DFT results

Formula; Symmetry; Case; Theory; Remark; Cell volume per atom [Å^3/atom]; expt.
CsCl-type AlIr; -; at 8 gigapascals; vdW-DF-cx; -; 13.2; -
NiSi; #59; -; r²SCAN; -; 11.3; NiSi (Pnma): volume 12.15 Å³/atom (diffraction)
Pb₆S₂SeTe₃; #47; biaxial ε∥ = -0.75%, (001) plane; PET-OMat-S (machine-learned potential); -; 31.7; -
SbAs3Se6; P21/m; +1.6% uniaxial strain along [100]; PET-OMAD-S+D3(BJ) (machine-learned potential); -; 22.7; -
MnCuSrGe₂; #22; I-4m2 atomic arrangement; PET-OMat-S (machine-learned potential); -; 19.5; -
B1 AlN; -; -; MEAM (force field); -; 8.6; AlN (P63mc): volume 10.43 Å³/atom (diffraction)
NbS3-I; P-1; -; GFN1-xTB (tight binding); doubtful; 16.2; -
reidite (ZrSiO4); I41/a; +0.75% biaxial strain in the (110) plane; CHGNet 0.3.0 (machine-learned potential); -; 10.3; unstrained ZrSiO4 (I41/a): volume 9.81 Å³/atom (diffraction)
TiNb2Mn3; P4/mmm; -; r²SCAN; -; 13.9; -
FeY₂C₂; #12; biaxial ε∥ = -3%, (001) plane; GGA-PBEsol; -; 14.5; -
AlAgPdHf; #215; -; GGA-PBEsol; -; 16.7; -
IrTi; #123; -; OFR2; -; 14.7; volume 15.21 Å³/atom (diffraction)